We ran GGA-PBEsol on SnGe₂STe₂ [Imm2, #44] and found that its energy of formation is -0.16 eV per atom.
We ran r²SCAN on MgSn₄Te₅ [I4/m, #87] and found that its lattice constant a is 9.936 Å, its lattice constant c is 6.343 Å, its density is 6.031 g/cm³ and its mean distance to the nearest neighbour is 3.066 Å.
We ran LDA on TiS₂ [P4₂/nmc, #137] and found that its volume is 22.2 Å³ per atom. In experiments on TiS2 (C2/m), the volume is 39.12 Å³/atom (diffraction).
We ran r2SCAN+D3(BJ) on C6H12N2O8 [P-1] (at 6 GPa) and found that its computed band gap is 3.85 eV.